DFT results

DFT (LDA) predicts that Ru2Si3 (I4/mmm) has a density of states within about 0.2 eV of the Fermi level of 0.958 states/eV per atom and a largest spin moment on one atom of 0.000 μB. SevenNet-l3i5 (machine-learned potential) gives La5P4As (Immm) a volume of 28 Å³/atom. DFT (r2SCAN) gives Cd3ZnSeTe3 (Pmm2) an electron effective mass of 0.10 m_e. DFT (PBEsol) predicts that NaAgIn2Se3Te (P1) (remark: doubtful) has a static dielectric constant of 11. OFR2 gives Mg3NbSbO8 (R3m) a volume of 12 Å³/atom. optB88-vdW gives Rb2Ag2TiSe4 (C222) a bulk modulus of 25 GPa. Experimentally, unstrained SrTiO3 (cubic perovskite, Pm-3m) has a highest zone-centre phonon of 546 cm⁻¹ (earlier experimental reports). DFT (r2SCAN) predicts that antiferrodistortive SrTiO3 (+1% uniaxial strain along [100]) (remark: without LO-TO splitting) has a highest zone-center phonon of 831 cm-1. optB88-vdW gives Sc2PN (P4/mmm) a volume of 15 Å³/atom. DFT (r2SCAN) predicts that Cs2NaZnF6 (Fm-3m) (at 4 GPa) has a volume of 15 Å³/atom. Experimentally, SiC (cubic, F-43m) has a smallest direct gap of 6.0 eV (300 K). evGW0@PBEsol gives SiC (Pmm2) a computed smallest direct gap of 1.278 eV. DFT (LDA) predicts that hexagonal MgB2 (-3% uniaxial strain along [11-20]) has a density of states within about 0.2 eV of the Fermi level of 0.225 states/eV per atom, a mean Fermi velocity of 8.503 10⁵ m/s and a uniaxial stress, positive in tension of -12.56 GPa. rVV10 predicts that Cr2S3Se (P3m1) (at 4 GPa) (remark: without LO-TO splitting) has a highest zone-center phonon of 485 cm-1. DFT (PBEsol) predicts that CuPt-type PdAg has a resistivity times mean free path, ρλ (in the basal plane) of 7.580 10⁻¹⁶ Ω m² and a resistivity times mean free path, ρλ (along c) of 13.32 10⁻¹⁶ Ω m². DFT (PBEsol) predicts that Rb2ZrClI3Br2 (Cm) (remark: doubtful) has a hole mass (harmonic mean over directions) of 0.933 m_e. BEEF-vdW gives γ-GaSe (R3m) (-0.8% uniaxial strain along [11-20]) (remark: doubtful: the differences between the cells may be largely numerical noise or rounding) a lowest optical phonon at the zone centre (negative if imaginary) of 58.00 cm⁻¹. In experiments on Ga3AlN4 (alloy, P63mc), the band gap is 3.95 eV (film, 106 nm, 300 K, spectroscopic ellipsometry). hybrid DFT (HSE06) gives Ga3AlN4 (Cm) a computed smallest direct gap of 1.645 eV. DFT (PBEsol) predicts that Cs2Cd2SnTe4 (C2/m) (-3% uniaxial strain along [100]) has a static dielectric constant of 21. SevenNet-l3i5 (machine-learned potential) gives SrMgAgSn2 (I-4m2) a formation energy of -0.4 eV/atom. DFT (LDA) predicts that SrSnS2 (R-3m) has a computed smallest direct gap of 1.183 eV. hybrid DFT (HSE06) predicts that Mo2RuAl (Immm) has a formation energy of -0.4 eV/atom. hybrid DFT (HSE06) gives Ba2Mg2AlGa5 (C222) a volume of 24 Å³/atom. Experimentally, unstrained SnO2 (P42/mnm) has a thermal conductivity of 30.3 W/(m K) (ceramic, 311 K, 98% SnO2, bulk density 6.62 g/cm3). Experimentally, unstrained SnO2 (rutile, P42/mnm) has a thermal conductivity of 55 W/(m K) (in the basal plane). Experimentally, unstrained SnO2 (tetragonal, P42/mnm) has a thermal conductivity of 51.4 W/(m K) (single crystal, along c, 298 K, laser flash). DFT (PBEsol) predicts that rutile SnO2 (P42/mnm) (+0.75% biaxial strain in the (100) plane) has a lowest optical phonon at the zone centre (negative if imaginary) of 106.7 cm⁻¹, a mean lattice thermal conductivity at 300 K of 36.61 W/(m K), a lattice thermal conductivity across the c axis at 300 K of 31.20 W/(m K), a lattice thermal conductivity along the c axis at 300 K of 47.42 W/(m K) and a mean lattice thermal conductivity at 300 K with a single isotope of each element of 38.48 W/(m K). PET-MAD-S 1.6 (machine-learned potential) gives Rb3CdH5 (I4/mcm) a volume of 21 Å³/atom. DFT (PBEsol) predicts that Nb2Ag (I4/mcm) has a bulk modulus of 174 GPa.